First-principles data

DFT (r2SCAN) gives the Ni-Ir-Cu compound NiIrCu12 (space group No. 2) an electronic DOS in a window of about ±0.4 eV centered on the Fermi energy of 0.517 states/eV per atom and a mixing energy relative to NiCu6 and IrCu6 in the C2/m structure of -2.811 meV atom⁻¹.

rVV10 predicts that a neutral missing Nb atom in tantalum niobium tungsten sulfide Ta2NbWS8 (space group No. 156) (48 atoms/cell) has an electronic DOS in a window of about ±0.4 eV centered on the Fermi energy of 0.484 states/eV per atom.

DFT (PBEsol) predicts that Ti5TaIn4 (space group P4/mmm) has an electronic DOS in a window of about ±0.4 eV centered on the Fermi energy of 1.002 states/eV per atom.

DFT (PBEsol) gives WHfSiGe3 (space group No. 5) an electronic DOS in a window of about ±0.4 eV centered on the Fermi energy of 0.375 states/eV per atom.

DFT (PBEsol) gives the Pd-Ni-Zn compound Pd2NiZn (space group No. 225) an electronic DOS in a window of about ±0.4 eV centered on the Fermi energy of 1.249 states/eV per atom, a spin polarisation near the Fermi level of -44.87 % and a largest local magnetic moment (spin contribution) of 0.489 Bohr magnetons.

DFT (PBEsol) predicts that Bi substituting for As (site 1 of 2) in Sc4As3Te (space group P63/mmc) (4.17% Bi) has an electronic DOS in a window of about ±0.4 eV centered on the Fermi energy of 0.291 states/eV per atom.

DFT (r2SCAN) predicts that a neutral Ga vacancy in LaRh3Ga2 (space group P6/mmm) (36-atom cell) has an electronic DOS in a window of about ±0.4 eV centered on the Fermi energy of 0.498 states/eV per atom.

r2SCAN+SOC gives Ir incorporated on the Nb sublattice in C15 NbCr2 (1/8 substitution) an electronic DOS in a window of about ±0.4 eV centered on the Fermi energy of 1.017 states/eV per atom.

hybrid DFT (HSE06) predicts that Al incorporated on the B sublattice in LaCoBN (space group No. 129) (1/8 substitution) has an electronic DOS in a window of about ±0.4 eV centered on the Fermi energy of 0.113 states/eV per atom.

DFT (LDA) gives the cesium cobalt selenide CsCo2Se2 (space group No. 139) an electronic DOS in a window of about ±0.4 eV centered on the Fermi energy of 0.901 states/eV per atom, a spin polarisation near the Fermi level of 20.14 % and a largest local magnetic moment (spin contribution) of 0.653 Bohr magnetons. Experimentally, it has an ordered moment of 0.772 μB (single crystal, for Co, 10 K, single-crystal neutron diffraction).

TM gives Ni5Al (space group Pmmn) an electronic DOS in a window of about ±0.4 eV centered on the Fermi energy of 1.102 states/eV per atom, a spin polarisation near the Fermi level of -38.39 % and a largest local magnetic moment (spin contribution) of 0.344 Bohr magnetons.

DFT (r2SCAN) predicts that the Mg-Hf-Pd compound Mg2HfPd9 (space group No. 123) has an electronic DOS in a window of about ±0.4 eV centered on the Fermi energy of 0.747 states/eV per atom.